Computed values

SnTiPbSrO₆ [R3m]; GGA-PBE; volume 13 Å³/atom
GeSc2Se2Te2 [Imm2]; MACE-MPA-0 (machine-learned potential); volume 27 Å³/atom
RuPd2NiSi8 [Cm]; GGA-PBE; volume 15 Å³/atom
ferroelectric lithium tantalate [R3c]; PET-MAD-S 1.6 (machine-learned potential); volume 10 Å³/atom; vs experimental value: volume = 10.57 Å³/atom (293 K, diffraction)
InAlSb2 [P-4m2]; r²SCAN; volume 32 Å³/atom
rock-salt titanium nitride [Fm3̄m]; GGA-PBE; volume 10 Å³/atom; vs experimental value: volume = 9.51 Å³/atom (diffraction)
ZrSiSe [P4/nmm]; PET-OMAD-S+D3(BJ) (machine-learned potential); volume 17 Å³/atom; vs experimental value: volume = 18.30 Å³/atom (diffraction)
fully lithiated graphite (LiC₆); GGA-PBEsol; volume 8 Å³/atom
ordered In₀.₇₅Ga₀.₂₅N [Cm]; r²SCAN; volume 14 Å³/atom
Ir₃Mo [Pm3̄m]; PET-MAD-S 1.6 (machine-learned potential); volume 15 Å³/atom; vs experimental value: Ir3Mo (P63/mmc): volume = 14.29 Å³/atom (diffraction)
Pb₃Si₃N₈ [C2]; PET-MAD-S 1.6 (machine-learned potential); volume 13 Å³/atom
ordered Ga₀.₅Al₀.₅P₀.₇₅As₀.₂₅ [R3m]; GGA-PBE; volume 22 Å³/atom
In5P4As [Imm2]; GGA-PBE; volume 27 Å³/atom
VTa₂N₃ [P6̄2m]; SevenNet-0 (machine-learned potential); volume 11 Å³/atom
WNbS₄ [Cm]; PBE+D3(BJ); volume 18 Å³/atom
Ge2Bi2Te5 [Cm]; GGA-PBEsol; volume 31 Å³/atom
W₄Ta₂C₅N [Cm]; rev-vdW-DF2; volume 11 Å³/atom
Cd3ZnSe4 [P3m1]; PET-MAD-S 1.6 (machine-learned potential); volume 27 Å³/atom
InBiS₃ [Cm]; r2SCAN+D3(BJ); volume 24 Å³/atom
Na4Fe2ZnCdAs4 [I-42m]; MACE-MPA-0 (machine-learned potential) (remark: not the ground state); volume 20 Å³/atom
Mg3AsP [Cmme]; rSCAN; volume 22 Å³/atom
PbSn₂Cs₃I₉ [P3̄m1]; BLYP+D3; volume 50 Å³/atom
ZrHfBa₂SO₅ [Imma]; SevenNet-0 (machine-learned potential); volume 17 Å³/atom
ordered AlAs₀.₅P₀.₅ [P4̄m2]; r²SCAN; volume 22 Å³/atom
HfMoFe2Sb2 [R3m]; PET-OMat-S (machine-learned potential); volume 18 Å³/atom
ordered Cd₀.₇₅Hg₀.₂₅Te₀.₂₅S₀.₇₅ [Cm]; GGA-PBEsol; volume 27 Å³/atom
CdO [P42/mnm]; SevenNet-l3i5 (machine-learned potential); volume 18 Å³/atom; vs experimental value: CdO (Fm-3m): volume = 12.94 Å³/atom (diffraction)
Na2Se [I4/mmm]; SevenNet-l3i5+D3(BJ) (machine-learned potential); volume 25 Å³/atom; vs experimental value: Na2Se (Fm-3m): volume = 26.31 Å³/atom (diffraction)
RuGe [Pm3̄m]; r²SCAN; volume 14 Å³/atom
In₁₀Ta₉Hf₃ [C2/m]; GGA-PBE; volume 21 Å³/atom
Hf2Pd [I4/mmm]; MACE-MPA-0 (machine-learned potential); volume 19 Å³/atom; vs experimental value: volume = 19.48 Å³/atom (diffraction)
CdHgTe2 [P-4m2]; SevenNet-l3i5+D3(BJ) (machine-learned potential); volume 35 Å³/atom